First-principles data

triclinic RuP4 | RPBE | atomic volume 16 Å3/atom; vs lab value: volume = 15.44 Å³/atom (diffraction)